compound, symmetry, case, experiment, functional, remark, result
Ni2Mn2Th5N9, Immm, (0 0 1) surface plane, -, r²SCAN, "on (001), next to N and Th", r²SCAN co-adsorption energy of adjacent H2 fragments -0.30 eV
alpha-Cu3(AsO4)2, P21/c, -, "density = 5.263 g/cm³ (lammerite, X-ray density from cell)", r²SCAN, -, ρ 5.24 g cm⁻³; signed distance to the hull of all other phases (positive above) -18 meV atom⁻¹; cohesive energy per atom 4.17 eV atom⁻¹
La2TaRu3, R-3m, -, -, r²SCAN+rVV10, -, modulus of elasticity in shear 24 GPa; Young's modulus of elasticity 67 GPa
ordered Hg0.5Zn0.5Br2, I-4, -, -, r²SCAN+rVV10, -, cell volume per atom 31 Å³ per atom
W24N47Cl, C2, -, -, r²SCANh, -, computed band gap in the presence of spin-orbit coupling 0.89 eV; ρ 5.84 g cm⁻³; signed distance to the hull of all other phases (positive above) 220 meV atom⁻¹
LuScO3, Ibca, -, -, HSE06, -, computed energy gap 5.7 eV
LiMgMnIn14As16, Fmm2, (1 1 1) surface plane, -, r²SCAN, "on the MgIn3As4 side of (111), with the saddle 0.14 eV below the gas", H2O dissociation barrier starting from the gas-phase molecule at the r2SCAN level 0.00 eV
costibite (CoSbS), -, -, -, "the study of doping limits (r²SCAN, against HSE06's band edges)", -, "p-type Fermi level limit above Ev -0.85 eV; upper limit of the Fermi level under n-type doping, measured down from the CBM -0.56 eV"
MoSe2, P31m, -, "MoSe2 (P63/mmc): formation enthalpy = -0.8091 eV/atom (powder, 298.15 K, fluorine-combustion calorimetry)", r²SCAN+rVV10, -, enthalpy of formation -0.6 eV atom⁻¹
Co2Te2BrCl, Pmm2, -, -, r²SCAN+rVV10, -, ρ 6.07 g cm⁻³; signed distance to the hull of all other phases (positive above) 154 meV atom⁻¹; cohesive energy per atom 3.33 eV atom⁻¹; total DOS at the Fermi energy 0.16 per eV per atom
Zr2TiN, Immm, (1 0 3) surface plane, -, r²SCAN, -, surface energy σ 1.8 J/m2
LiIrAl2, Fm-3m, -, -, r²SCAN, -, modulus of elasticity in shear 68 GPa; Young's modulus of elasticity 177 GPa
Ho3Ga8, Immm, (1 1 0) surface plane, -, r²SCAN, -, surface energy σ 0.9 J/m2
AuAlS2, P63/mmc, -, -, B3LYP, -, cell volume per atom 20 Å³ per atom
Sn3Sb2Te3, R3m, -, -, HSE06, without spin-orbit coupling, computed energy gap 0.2 eV
TiSi2O6, C2, -, -, r²SCAN, -, ρ 2.58 g cm⁻³; signed distance to the hull of all other phases (positive above) 53 meV atom⁻¹; cohesive energy per atom 6.52 eV atom⁻¹
LiAgSiS3, Cc, -, -, r²SCAN+rVV10, -, compression modulus 50 GPa
Ca3PdSnO6, C2/c, -, -, r²SCAN+rVV10, -, modulus of elasticity in shear 48 GPa; Young's modulus of elasticity 124 GPa
La2TiIrO6, P21/c, -, -, r²SCAN, -, "maximum atomic magnetic moment μ_max 0.57 Bohr magnetons; net magnetization 0.00 T; lowest energy among non-FM spin configurations, referenced to FM -3 meV per magnetic atom"
Rb4Si5O12, P-4, -, -, r²SCAN+rVV10, -, area-weighted mean surface energy from the Wulff construction 0.28 J/m2; Wulff area ratio A_{hkl}/A_total for the dominant form 85 %; Wulff shape flatness 1; elongation of the equilibrium crystal shape 2.89; sphericity of the equilibrium crystal shape 0.72; E_f of a 5 nm nanoparticle -2.696 eV atom⁻¹
ordered RuTe0.5S1.5, R3, (0001) surface plane, -, r²SCAN+rVV10, may be polar, surface energy σ 1.5 J/m2
MgPtGa2, Cmcm, -, -, r²SCAN, -, ρ 8.75 g cm⁻³; signed distance to the hull of all other phases (positive above) -30 meV atom⁻¹; cohesive energy per atom 3.91 eV atom⁻¹; total DOS at the Fermi energy 0.32 per eV per atom
ordered Sn0.25Ge0.5Si0.25, I-42d, -, -, r²SCAN, -, ρ 4.92 g cm⁻³; cohesive energy per atom 3.88 eV atom⁻¹
Hg2ZnTeSe2, I-4m2, -, -, r²SCAN+rVV10, -, magnetic moment per atom 0.0 μB/atom
K2Pb2(SO4)3, I213, -, -, HSE06, -, computed lowest direct bandgap 5.95 eV
ordered In0.5Al0.5Bi, I-42d, -, -, RPBE, relaxed again to a volume 9% larger than its try's, H adsorption energy (RPBE) 0.48 eV
Sc3IrIn5, P-62m, "neutral missing indium atom, In-rich regime", -, r²SCAN, -, E_form 1.5 eV
Zn2FeInO5, P63/mmc, -, -, HSE06, -, enthalpy of formation -1.6 eV atom⁻¹
CuGaGeSiP4, Pc, -, -, SCAN, -, computed lowest direct bandgap 1.13 eV
Ti4CN3, Pm-3m, -, -, r²SCAN, -, compression modulus 290 GPa
Ba5Sr7Sc2In2Ir4O24, P2, without spin polarization, -, r²SCAN, -, ρ 7.15 g cm⁻³; cohesive energy per atom 5.51 eV atom⁻¹
Mo16Co16Ga15, I-43m, -, -, r²SCAN, -, magnetic moment per atom 0.0 μB/atom